Calculated properties

Formula	Space group	Case	expt.	Theory	Remark	Result
(010) monoclinic Ag3Cl5Na2 surface	C2/m, no. 12	film 5.9 angstroms in thickness	-	GGA-PBEsol	-	mean distance to the nearest neighbour 2.568 Å; distance between the film's outermost nuclei 4.171 Å; shortest distance between two atoms 2.476 Å
rutile germania	P42/mnm, no. 136	-	band gap 4.68 eV (rutile, 10 K, optical absorption)	HSE06@PBE	-	computed smallest direct gap 2.956 eV
Ag2BrI	R3m	(11-20) surface, 4.5 Å film	-	HSE06@PBE	-	electron affinity 3.08 eV
HfZr2TiO8	P-42m	neutral O interstitial, 24-atom cell, from the pure elements	-	GGA-PBE	-	formation energy 2.05 eV
monoclinic C5Ge5Si2	Pm, no. 6	C_Si^{0} defect (3-fold site), supercell size: 24 atoms	-	SCAN	-	density of states within about 0.4 eV of the Fermi level 0.121 states/eV per atom
(110) rock-salt cadmium selenide surface	-	film 9.9 angstroms in thickness	-	GGA-PBEsol	-	surface energy 0.60 J/m²
(111) cubic niobium surface	Im-3m, no. 229	film 6.7 angstroms in thickness	work function 4.37 eV (single crystal, (111) face, recommended from several methods)	GGA-PBE	-	work function 3.59 eV
Hf2S4Te2Zr	-	isolated sheet	-	GGA-PBEsol	-	electron affinity 5.12 eV
(11-20) anti-CdI2-type dititanium oxide surface	P-3m1, no. 164	film 5.9 angstroms in thickness	-	GGA-PBEsol	-	mean distance to the nearest neighbour 2.000 Å; distance between the film's outermost nuclei 4.257 Å; shortest distance between two atoms 1.953 Å
HfTiO4	P21	(100) surface, 4.9 Å film	-	GGA-PBE	-	computed smallest direct gap 2.809 eV
(0001) hcp zinc surface	-	film 20.9 angstroms in thickness	-	GGA-PBEsol	-	mean distance to the nearest neighbour 2.635 Å; distance between the film's outermost nuclei 18.75 Å; shortest distance between two atoms 2.635 Å
CoNiAl2	-	(110) film, about 8 Å thick	-	BLYP	-	work function 4.42 eV
C15 Ir2Y	Fd-3m, no. 227	Ir_Y^{0} defect, supercell size: 24 atoms	-	GGA-PBEsol	-	density of states within about 0.4 eV of the Fermi level 0.829 states/eV per atom
(100) orthorhombic ScSi2V surface	Pmn21, no. 31	film 7.2 angstroms in thickness	-	WC	-	computed band gap 0.00 eV
arsenolamprite (arsenic)	-	isolated sheet, 1 ML	-	r2SCAN+D3(BJ)	-	ionization energy 4.88 eV
periclase (magnesium oxide)	-	(001)-oriented surface, film 10.5 angstroms in thickness	MgO (Fm-3m): ionisation energy 6.7 eV (MIES)	HSE03	-	ionization energy 6.20 eV
(11-20) rhombohedral AlAsGaN surface	R3m, no. 160	film 7.0 angstroms in thickness	-	LDA	-	computed band gap 0.79 eV
(100) rutile iridium oxide surface	-	film 11.2 angstroms in thickness	-	GGA-PBE	doubtful: it includes the strain energy of another functional's geometry	surface energy 1.98 J/m²
tetragonal AlCu2GaS4	I-4, no. 82	Cd_Al defect, 1 of 4 replaced	-	GGA-PBE	-	lattice constant a 5.366 Å; lattice constant c 10.76 Å; mean distance from the doped site to its 4 nearest neighbours 2.507 Å; change in volume per atom 1.989 %
ZrSi2O6	C222	-	-	rigid-ion Morse (force field)	-	volume 17.7 Å³ per atom
tetragonal Li5O9P2V	I4/mcm, no. 140	Li_P^{0} defect, 34-atom supercell, elemental reference states	-	GGA-PBE	-	formation energy 4.80 eV
InScN2	Cm	(010) surface, 8.9 Å film	-	r2SCAN+D3(BJ)-ATM	-	ionization energy 4.62 eV
triclinic SSeZr	P1, no. 1	In_Zr defect (next to 3 S and 3 Se), 1 of 12 replaced	-	rVV10	-	lattice constant a 6.534 Å; lattice constant b 7.087 Å; lattice constant c 7.092 Å; mean distance from the doped site to its 6 nearest neighbours 2.752 Å; change in volume per atom -0.009 %
monoclinic Ag2CuSn	P21/m, no. 11	-	-	PET-OMAD-S (machine-learned potential)	-	bulk modulus 100 GPa
Bi3SbTe6	-	V_Te^{0} defect (site 1 of 6) in a sheet, supercell size: 20 atoms	-	rSCAN	-	electron affinity 4.52 eV
trigonal ordered Ge0.5625Si0.4375	P3m1, no. 156	-	-	GGA-PBE	-	lattice constant a 3.972 Å; lattice constant c 26.08 Å
orthorhombic ordered Mg0.6Zn0.4O	Immm, no. 71	Ga_Zn defect, 1 of 10 replaced	-	GGA-PBE	-	lattice constant a 3.047 Å; lattice constant b 4.297 Å; lattice constant c 15.20 Å; mean distance from the doped site to its 6 nearest neighbours 2.077 Å; change in volume per atom 1.104 %
(001) rock-salt titanium nitride surface	-	film 4.2 angstroms in thickness	-	revPBE	doubtful: it includes the strain energy of another functional's geometry	surface energy 1.12 J/m²
triclinic MoSe8Ta3	P1, no. 1	V_Ta^{0} defect (site 1 of 3), 24-atom supercell, elemental reference states	-	PET-OMAD-S (machine-learned potential)	doubtful: it includes the strain energy of another functional's geometry	formation energy 4.38 eV
(100) tetragonal rutile tin dioxide surface	-	film 11.9 angstroms in thickness	SnO2 (rutile, P42/mnm): ionisation energy 8.5 eV	PBE+D3(BJ)	-	ionization energy 7.82 eV
(10-10) rhombohedral AgLi6Zn surface	R-3m, no. 166	film 5.2 angstroms in thickness	-	r²SCAN	doubtful: it includes the strain energy of another functional's geometry	surface energy 0.56 J/m²
(010) orthorhombic NO2SrTa surface	Pmc21, no. 26	film 11.5 angstroms in thickness	-	MACE-MPA-0 (machine-learned potential)	-	surface energy 1.40 J/m²